Simulation summary

When MgPbTi2O6 in I4mm is calculated with GGA-PBE (remark: doubtful), the m_e* is 1.04 m_e.
We ran CHGNet 0.3.0 (machine-learned potential) on delta-WN in P-6m2 and found that its V/N is 10.4 Å^3/atom. In experiments on it, the volume is 10.23 Å³/atom (diffraction).
We ran GGA-PBEsol on MgAl2O4 spinel in Fd-3m and found that its calculated lowest direct band-gap energy E_dir is 5.230 eV.
We ran GGA-PBEsol on NiCoHfSi₂ in I4̄m2 ([100]–[001] shear strain: +1.5%) and found that its net magnetic moment μ is 0.09 μ_B/atom.